| crystal | space group | system | theory | result | measured |
|---|---|---|---|---|---|
| orthorhombic TiTaAl6 | Cmmm | Al-site In (In_Al) (site 3 of 3), 1 in 24 | r2SCAN meta-GGA | lattice constant a 5.443 Å; lattice constant b 8.585 Å; lattice constant c 5.431 Å; mean distance from the doped site to its 12 nearest neighbours 2.874 Å; change in volume per atom 1.479 % | - |
| tetragonal ordered Al0.5Ga0.5As | P4/mmm | Al-site Si (Si_Al), 1 in 8 | DFT (PBE) | lattice constant a 3.782 Å; lattice constant c 5.358 Å; mean distance from the doped site to its 6 nearest neighbours 2.637 Å; change in volume per atom -0.150 % | - |
| orthorhombic MnFe2Pd4Ni5 | Pmm2 | Ni-site Co (Co_Ni) (next to 4 Fe, 4 Ni and 4 Pd), 5% Co | DFT (PBEsol) | lattice constant a 3.633 Å; lattice constant b 3.665 Å; lattice constant c 11.07 Å; mean distance from the doped site to its 12 nearest neighbours 2.554 Å; change in volume per atom -0.019 % | - |
| PtNiSi2 | Pmn21 | - | DFT (PBEsol) | lattice constant a 3.499 Å; lattice constant b 5.341 Å; lattice constant c 5.755 Å; density 9.572 g/cm³; mean distance to the nearest neighbour 2.345 Å; shortest distance between two atoms 2.341 Å | - |
| corundum-type diindium trioxide | - | - | DFT (PBEsol) | lattice constant a 5.518 Å; lattice constant c 14.54 Å; density 7.213 g/cm³; mean distance to the nearest neighbour 2.132 Å; mean distance from In to its 6 nearest neighbours 2.196 Å | a = 5.483, c = 14.493 Å (powder XRD), density 7.31 g/cm³ (rhombohedral) |
| SnSSe | P3m1 | Nb substituting for Sn (site 2 of 2), 25% Nb | PBE+D3(BJ) | lattice constant a 3.666 Å; lattice constant c 11.88 Å; mean distance from the doped site to its 6 nearest neighbours 2.585 Å; change in volume per atom -3.802 % | - |
| α-silver gallate | R-3m | - | DFT (PBEsol) | lattice constant a 2.987 Å; lattice constant c 18.55 Å | a = 2.991, c = 18.555 Å (3-layer polytype, powder XRD) |
| rhombohedral NaInF4 | R-3m | - | DFT (PBE) | lattice constant a 3.884 Å; lattice constant c 18.45 Å; density 4.416 g/cm³; mean distance to the nearest neighbour 2.209 Å; shortest distance between two atoms 2.061 Å | - |
| MoSeTe | P-3m1 | - | rev-vdW-DF2 | lattice constant a 3.418 Å; lattice constant c 13.56 Å; density 7.322 g/cm³; mean distance to the nearest neighbour 2.610 Å; mean spacing of the layers 6.779 Å | - |
| trigonal ordered Ga0.25Al0.75N | P3m1 | Ga-site Ge (Ge_Ga), 1 in 4 | DFT (PBEsol) | lattice constant a 3.137 Å; lattice constant c 10.14 Å; mean distance from the doped site to its 4 nearest neighbours 1.948 Å; change in volume per atom 1.072 % | - |
| rhombohedral ordered Ge0.5Si2.5N4 | R-3m | - | DFT (PBEsol) | lattice constant a 5.542 Å; lattice constant c 13.64 Å | - |
| Si2CGe | P3m1 | As substituting for C (site 1 of 2), 1 in 8 | DFT (PBEsol) | lattice constant a 3.516 Å; lattice constant c 11.79 Å; mean distance from the doped site to its 4 nearest neighbours 2.418 Å; change in volume per atom 4.795 % | - |
| monoclinic ordered Si0.5Ge0.5 | P21 | Si-site Ga (Ga_Si) (site 7 of 8), 1 in 16 | r2SCAN meta-GGA | lattice constant a 11.10 Å; lattice constant b 5.560 Å; lattice constant c 11.12 Å; mean distance from the doped site to its 4 nearest neighbours 2.416 Å; change in volume per atom 0.439 % | - |
| rhombohedral TiNbRu4Al2 | R-3m | Nb-site Ta (Ta_Nb), 1 in 4 | r2SCAN meta-GGA | lattice constant a 4.316 Å; lattice constant c 21.13 Å; mean distance from the doped site to its 8 nearest neighbours 2.643 Å; change in volume per atom -0.026 % | - |
| trigonal GaAlNAs | P3m1 | - | DFT (PBEsol) | lattice constant a 3.519 Å; lattice constant c 5.987 Å; density 4.802 g/cm³; mean distance to the nearest neighbour 2.084 Å; shortest distance between two atoms 1.971 Å | - |
| orthorhombic Sn2GeSiO8 | Cmmm | Sn-site Bi (Bi_Sn), 1 in 4 | DFT (PBEsol) | lattice constant a 6.430 Å; lattice constant b 6.566 Å; lattice constant c 6.102 Å; mean distance from the doped site to its 6 nearest neighbours 2.164 Å; change in volume per atom 3.608 % | - |
| GaAl2P3 | P3m1 | Ge substituting for Ga, 25% Ge | DFT (PBEsol) | lattice constant a 3.870 Å; lattice constant c 9.425 Å; mean distance from the doped site to its 4 nearest neighbours 2.387 Å; change in volume per atom 0.100 % | - |
| cubic Ag2O | Pn-3m | - | DFT (PBE) | lattice constant a 4.822 Å; density 6.865 g/cm³; mean distance to the nearest neighbour 2.088 Å; shortest distance between two atoms 2.088 Å | a = 4.74 Å (C3 (cuprite type), diffraction), density 7.14 g/cm³ (298 K) |
| tetragonal NbC (columbium carbide) | I4/mmm | Nb-site Mo (Mo_Nb), under -0.8% of biaxial strain in the (001) plane, 1 in 16 | DFT (PBEsol) | lattice constant a 3.116 Å; lattice constant c 4.451 Å; mean distance from the doped site to its 6 nearest neighbours 2.202 Å; change in volume per atom -0.251 % | - |
| trigonal CoPtCu | P3m1 | Cu-site Ag (Ag_Cu), 25% Ag | DFT (PBEsol) | lattice constant a 2.655 Å; lattice constant c 6.377 Å; mean distance from the doped site to its 12 nearest neighbours 2.672 Å; change in volume per atom 3.020 % | - |
| tetragonal NaBiS2 (sodium bismuth disulfide) | I41/amd | - | DFT-LDA | lattice constant a 5.576 Å; lattice constant c 11.44 Å; density 5.530 g/cm³; mean distance to the nearest neighbour 2.783 Å; mean distance from S to its 6 nearest neighbours 2.813 Å | - |
| hexagonal Th5Bi3 | P63/mcm | Th-site La (La_Th) (8-fold site), 1 in 20 | r2SCAN meta-GGA | lattice constant a 9.567 Å; lattice constant c 6.527 Å; mean distance from the doped site to its 8 nearest neighbours 3.354 Å; change in volume per atom -0.077 % | - |
| LiO4Br | - | Br-site S (S_Br) in a sheet, 1 in 4 | DFT (PBEsol) | lattice constant a 4.380 Å; height between the outermost atoms 1.907 Å; mean distance from the doped site to its 4 nearest neighbours 1.481 Å; change in area per atom -1.239 % | - |
| trigonal ordered Sn0.5Si0.5C | P3m1 | - | DFT (PBEsol) | lattice constant a 3.314 Å; lattice constant c 5.483 Å | - |